Computed values

When NiAs-type BaO is calculated with r2SCAN meta-GGA, the cell volume per atom is 20.5 Å^3/atom. When GdBiZr6O16 (I-4m2) is calculated with r2SCAN meta-GGA, the cell volume per atom is 11.7 Å^3/atom. We ran r²SCAN+rVV10 on Rb2Ca7 (P-3m1) and found that its cell volume per atom is 48.9 Å^3/atom. When Ba24BeHf5O36 (P-1) is calculated with r²SCAN0, the cell volume per atom is 18.1 Å^3/atom. When Ca2LaMg2Si2O8(AsO4) (I4_1/acd) is calculated with r2SCAN meta-GGA, the cell volume per atom is 11.7 Å^3/atom. We ran HSEsol on Y4Al2O9 (P21/c) and found that its cell volume per atom is 13.2 Å^3/atom. In experiments on Y4Al2O9 (P21/c), the volume is 13.60 Å³/atom (293 K, diffraction). We ran r2SCAN meta-GGA on MgSc5Nb6O24 (P-1) and found that its cell volume per atom is 11.7 Å^3/atom. When Cs3WAsSe3 (Pnma) is calculated with r2SCAN meta-GGA, the cell volume per atom is 39.8 Å^3/atom. We ran r2SCAN meta-GGA on Zr5Sn3N (P6_3/mcm) and found that its cell volume per atom is 19.9 Å^3/atom. We ran r2SCAN meta-GGA on BaCuGa (C2/m) and found that its cell volume per atom is 26.8 Å^3/atom. We ran r2SCAN meta-GGA on NiCu2Zn2 (I4/mmm) and found that its cell volume per atom is 11.9 Å^3/atom. When KCoGa2 (Cmme) is calculated with r2SCAN meta-GGA, the cell volume per atom is 26.1 Å^3/atom. When InTe (R3m) is calculated with r2SCAN meta-GGA, the cell volume per atom is 37.5 Å^3/atom. Measurements on InTe (Fm-3m) find a volume of 29.22 Å³/atom (diffraction). We ran r²SCAN+U+rVV10 on inverse spinel CuGa2O4 (Imma) and found that its cell volume per atom is 10.1 Å^3/atom. When Ba8Ta7O24 (P-3m1) is calculated with r2SCAN meta-GGA, the cell volume per atom is 14.1 Å^3/atom. We ran HSEsol on ZrTa2O7 (Cm) and found that its cell volume per atom is 13.9 Å^3/atom. We ran r²SCAN+rVV10 on TlIn4Al5F30 (P-1) and found that its cell volume per atom is 12.0 Å^3/atom. When Mg26BeO27 (Fm-3m) is calculated with r²SCAN+rVV10, the cell volume per atom is 9.1 Å^3/atom. We ran DFT-LDA on PdCu5Sb3 (Pmmn) and found that its cell volume per atom is 15.6 Å^3/atom. When Re6C3N (P-6m2) (spin polarization neglected) is calculated with r2SCAN meta-GGA, the cell volume per atom is 11.2 Å^3/atom. We ran r²SCAN+rVV10 on InCl (I-42m) and found that its cell volume per atom is 28.0 Å^3/atom. Experiment gives InCl (P213) a volume of 29.56 Å³/atom (diffraction). We ran GGA-PBEsol on La3BC2N (Cmcm) and found that its cell volume per atom is 17.2 Å^3/atom. We ran r2SCAN meta-GGA on Fe26Pt3 (R3m) and found that its cell volume per atom is 12.5 Å^3/atom. When rhombohedral Bi2Se3 (R-3m) is calculated with rev-vdW-DF2, the cell volume per atom is 29.1 Å^3/atom. Measurements on Bi2Se3 (R-3m) find a volume of 28.38 Å³/atom (diffraction). When KBF4 (P213) is calculated with r2SCAN meta-GGA, the cell volume per atom is 13.7 Å^3/atom. Measurements on KBF4 (Pnma) find a volume of 11.61 Å³/atom (diffraction). We ran r2SCAN meta-GGA on RaNb2O3 (I4/mmm) and found that its cell volume per atom is 16.0 Å^3/atom. We ran r2SCAN meta-GGA on Gd8Ta7ReO32 (C2) and found that its cell volume per atom is 12.6 Å^3/atom. We ran r2SCAN meta-GGA on Ta2O5 (Cm) and found that its cell volume per atom is 13.1 Å^3/atom. When Ta2O5 (Pmmm) is measured, the volume is 12.73 Å³/atom (diffraction). We ran r2SCAN meta-GGA on Cs3SbO3(O2) (P212121) (no spin) and found that its cell volume per atom is 23.1 Å^3/atom. We ran r²SCAN0 on Ca7Mg16PtF48 (Cm) and found that its cell volume per atom is 12.9 Å^3/atom. We ran r²SCAN+rVV10 on La9C48O8 (P-3m1) and found that its cell volume per atom is 11.0 Å^3/atom. When KTi6Ru6Al2Bi2 (Pmm2) is calculated with r2SCAN meta-GGA, the cell volume per atom is 18.3 Å^3/atom.